Compound  Symmetry  Case  Theory  Remark  Result  experiment
CaP2  P21/m  in the CaAs2 lattice  MS0  -  calculated energy band gap 0.00 eV  -
Cr4Pd  Fmmm  -  PBEsol  -  average DOS within approximately ±0.4 eV of the Fermi level 1.022 states/eV per atom; highest zone-center phonon frequency of the computed cell 341.8 1/cm  -
Ca2CdZnTe4  I-4  -  PET-OMAD-S (machine-learned potential)  -  lowest optical phonon frequency at Γ (imaginary shown as negative) 38.38 1/cm; direction-averaged lattice contribution to the thermal conductivity at 300 K 0.606 W/(m·K); κ_ph(300 K) perpendicular to the c axis 0.655 W/(m·K); c-axis lattice thermal conductivity at 300 K 0.509 W/(m·K); isotropic average of the lattice thermal conductivity tensor at 300 K in the absence of isotopic disorder 0.608 W/(m·K)  -
InGaN2  R3m  -  SCAN  -  calculated energy band gap 0.36 eV  In0.5Ga0.5N (alloy, wurtzite, P63mc): band gap 1.75 eV (film, 295 K, optical absorption)
Ga3As2Sb  P3m1  -  r2SCAN-L  -  heat of formation -0.32 eV per atom  -
Ga3AlN4  I-42m  -1.2% equibiaxial strain in (001)  r2SCAN  -  a 4.418 Å; unit cell dimension c 9.052 Å; ρ_calc 5.492 g/cm^3; mean nearest-neighbour distance 1.905 Å; min. N–1NN distance 1.880 Å; first-shell N bond distance (max.) 1.948 Å  -
Y2Cu2Te  P-6m2  -  HSEsol  -  atomic volume 22.6 Å^3/atom  -
ZrIr2SSe5  Cm  pressurized to 1.5 GPa  rVV10  -  average DOS within approximately ±0.2 eV of the Fermi level 0.509 states/eV per atom  -
LaIrSi  P4/nmm  -  PET-OMat-S (machine-learned potential)  -  heat of formation -0.94 eV per atom  -
PbSnSSe  R-3m  -3% equibiaxial strain in (0001)  r2SCAN  -  a 4.113 Å; unit cell dimension c 42.82 Å; ρ_calc 6.941 g/cm^3; mean nearest-neighbour distance 2.942 Å; min. Sn–1NN distance 2.895 Å; first-shell Sn bond distance (max.) 2.971 Å  -
CrB-type YSi  Cmcm  -4.5% uniaxial strain along [010]  r2SCAN  -  lowest optical phonon frequency at Γ (imaginary shown as negative) 156.9 1/cm  -
Pt5AlGe  P4/mmm  -  PET-OMat-S (machine-learned potential)  -  G_VRH 69.86 GPa; VRH-averaged elastic modulus E 187.0 GPa; elastic constant C11 254.8 GPa; elastic constant C12 168.3 GPa; elastic constant C13 159.9 GPa; elastic constant C33 250.7 GPa  -
V3PdCu  I4mm  -  LDA  -  atomic volume 12.6 Å^3/atom  -
Hg2ZnCd3Se6  P1  -  PET-OMat-S (machine-learned potential)  -  shear sound speed (polycrystalline) 1.641 km s⁻¹; elastic Debye temperature θ_D 178.4 K  -
PbGeSTe  Cm  -  HSE06  -  calculated energy band gap 0.73 eV  -
MoSiGe  P3212  at 6 GPa  EV93  doubtful: the gap is so narrow that the bands may be crossed or inverted  calculated energy band gap 0.07 eV  -
LiHfPtAl  F-43m  -  PBEsol  -  heat of formation -0.88 eV per atom  -
Ta2SiC  Immm  -  PET-MAD-S 1.6 (machine-learned potential)  without LO-TO splitting  highest phonon wavenumber at q = 0 (without LO–TO splitting) 799 1/cm  -
Sc4In3N7  R3m  -  HSE06  -  calculated energy band gap 1.86 eV  -
Hf6Te3Se  Amm2  -  rVV10  -  heat of formation -0.61 eV per atom  -
KSbTe2  R-3m  -  r2SCANh  -  calculated minimum direct band gap 1.810 eV  -
NaAg4Br5  I4/mmm  +0.8% equibiaxial strain in (001)  r2SCAN  -  calculated minimum direct band gap 2.774 eV  -
YInCO  R-3m  -  MACE-MPA-0 (machine-learned potential)  -  lowest optical phonon frequency at Γ (imaginary shown as negative) 51.87 1/cm  -
Y3O4Br  P4/mmm  -  MACE-MPA-0 (machine-learned potential)  -  heat of formation -3.34 eV per atom  -